CeOCl (P4/nmm): theory against experiment

Volume
- calculated, GGA-PBE: 19.15 Å³/atom
- calculated, r²SCAN: 19.05 Å³/atom
- calculated, MACE-MPA-0 (machine-learned potential): 18.79 Å³/atom
- calculated, r2SCAN+rVV10: 18.74 Å³/atom
- calculated, r2SCAN+U: 19.12 Å³/atom
- experiment: 19.08 Å³/atom (diffraction)

Lattice constant a
- calculated, GGA-PBE: 4.076 Å
- experiment: 4.08 Å (PbFCl type)
- experiment: 4.079 Å

Lattice constant c
- calculated, GGA-PBE: 6.914 Å
- experiment: 6.831 Å (powder X-ray diffraction)
- experiment: 6.835 Å
- experiment: 6.854 Å (diffraction)